Calculated properties

We ran PBE+D3(BJ) on ordered GaTe0.5Se0.5 (space group Cm, monoclinic) and found that its a-axis length is 16.87 Å, its b is 3.952 Å and its lattice parameter c is 10.13 Å. We ran DFT-r2SCAN on ZnInSiN3 (space group Cc, monoclinic) (remark: doubtful) and found that its ΔHf is -0.7 eV per atom. When B2NP (space group R3m, rhombohedral) is calculated with PBE0, the calculated widest gap in the density of states around EF is 1.897 eV and the calculated occupied-unoccupied gap is 1.897 eV. When the v_Si⁰ defect in Mn5Si3-type V5Si3 (32-atom supercell, V-rich conditions) is calculated with DFT-r2SCAN (remark: doubtful: it includes the strain energy of another functional's geometry), the energy of formation is 2.5 eV. When the (010) surface of IrPtGeSi (space group Pmc21) (12.2 Å film) is calculated with DFT (LDA), the near-Fermi-level density of states (DOS, window half-width ≈ 0.2 eV) is 0.214 states/eV per atom. When cubic SrCl2 is calculated with DFT-PBEsol, the atomic volume is 27 Å³/atom. Experiment gives it a volume of 28.30 Å³/atom (diffraction). We ran DFT-PBE on Zn3SSeTe (space group P3m1) and found that its ΔHf is -0.6 eV per atom. We ran DFT (LDA) on an isolated sheet of ordered W0.5Mo0.5Te2 (space group Pmma, orthorhombic) (1L) (remark: doubtful: it includes the strain energy of another functional's geometry) and found that its ΔHf is -0.1 eV per atom. We ran DFT-PBE on chalcopyrite AlCuS2 (110) (space group I-42d, tetragonal) (3.8 Å thick film) and found that its calculated minimum direct band gap is 2.771 eV. In experiments on bulk AlCuS2 (chalcopyrite, I-42d), the band gap is 3.49 eV. We ran DFT-PBE on NiCoSi2 (110) (space group Pmm2, orthorhombic) (6.6 Å thick film) and found that its magnetic moment is 0.0 Bohr magnetons per atom. We ran EAM (force field) on Ni2Au (space group C2/m) and found that its Hill shear modulus is 36.57 GPa and its Young's modulus (Voigt–Reuss–Hill average) is 100.3 GPa. We ran DFT-PBEsol on the Ga_Sn defect (site 1 of 2) in Sn3N4 (space group P31c, trigonal) (1/12 substitution) and found that its ΔE_sub is 0.5 eV. When cubic antiperovskite AgMn3N is calculated with DFT-PBE, the atomic volume is 13 Å³/atom. As measured, it has a volume of 12.99 Å³/atom (diffraction). When the Cl_Se defect (next to 1 Bi and 2 Sb) in a sheet of BiSbSe2Te (1/8 substitution) is calculated with RPBE+D3 (remark: doubtful), the M_tot per cell is 0.388 Bohr magnetons and the largest on-site spin moment is 0.021 Bohr magnetons. When β-Si3N4 (0001) (space group P6_3/m, hexagonal) (7.3 Å thick film) is calculated with HSEsol, the calculated band gap Eg is 3.2 eV. As measured, bulk Si3N4 (amorphous) has a band gap of 5.0 eV (approximate value). We ran DFT-PBE on a neutral Mg vacancy (next to 1 Se and 3 Te) in Mg3SSeTe (space group P3m1) (54-atom cell, from the pure elements) and found that its energy of formation is 3.2 eV. We ran LDA+SOC on rutile WO2 (001) (6.8 Å thick film) and found that its work function φ is 4.4 eV. In the lab, WO2 (P21/c) shows a work function of 4.95 eV. We ran LAK on trigonal Te (10-11) (8.4 Å thick film) and found that its surface energy per unit area is 0.4 J/m2. When Al4W (space group P1, triclinic) is calculated with DFT-PBE, the a-axis length is 5.242 Å, the b is 5.279 Å and the lattice parameter c is 9.292 Å. We ran MACE-MPA-0 (machine-learned potential) on ordered CdSe0.75S0.25 (space group P-43m, cubic) and found that its K0 is 41 GPa. We ran DFT-PBE on the (10-10) surface of NiAl (space group R-3m) (6.3 Å film) and found that its ⟨dNN⟩ is 2.431 Å, its height difference between the highest and lowest nuclei in the film is 5.328 Å and its min. internuclear distance is 2.402 Å. We ran DFT-r2SCAN on the V_N⁰ defect (next to 2 Ga, 1 Sc and 1 Y) in AlYGaScN4 (space group Pm, monoclinic) (vs. pure elements, 32 atoms/cell) and found that its energy of formation is 3.2 eV. When AlGa2N3 (space group Imm2, orthorhombic) is calculated with DFT-PBEsol, the ΔHf is -0.9 eV per atom. We ran PET-OMAD-S (machine-learned potential) on ordered Mg0.5Zn0.5 (space group Pmma, orthorhombic) and found that its atomic volume is 17 Å³/atom. We ran DFT-PBEsol on the (111) surface of C (space group Fd-3m) (16.5 Å film, hydrogen-capped) (remark: doubtful: it includes the strain energy of another functional's geometry) and found that its surface energy referenced to the bulk and molecular H2 is -0.940 J/m2. We ran DFT-HSE06 on GaInS3 (11-20) (space group R3c, rhombohedral) (12.9 Å thick film) and found that its calculated band gap Eg is 2.5 eV. Experimentally, bulk GaInS3 (P61) has a band gap of 2.73 eV (imaging spectroscopic ellipsometry). We ran PBE0@PBE on Tl3As5O9 (space group P31m, trigonal) and found that its calculated band gap Eg is 4.6 eV. When the V_Ga⁰ defect (site 1 of 3) in AlGa6InN8 (space group P-42m, tetragonal) (vs. pure elements, 32 atoms/cell) is calculated with DFT-PBEsol (remark: doubtful: it includes the strain energy of another functional's geometry), the energy of formation is 7.5 eV. We ran revPBE+D3 on CaSrPBr (110) (space group P4/mmm, tetragonal) (12.3 Å thick film) (remark: doubtful: it includes the strain energy of another functional's geometry) and found that its surface energy per unit area is 0.4 J/m2. We ran DFT-PBEsol on a sheet of PbSnS2 and found that its ionization potential (IP) is 4.4 eV. We ran LDA (VWN) on Al3Ru2 (001) (space group I4/mmm, tetragonal) (7.2 Å thick film) and found that its calculated band gap Eg is 0.0 eV. When the V_Sb⁰ defect in Bi3Y4Sb (space group Pm-3m, cubic) (cell size N_atoms = 32) is calculated with DFT-r2SCAN, the average outward breathing displacement of the defect's nearest neighbours is 0.068 Å and the maximum change in position of a host atom is 0.068 Å.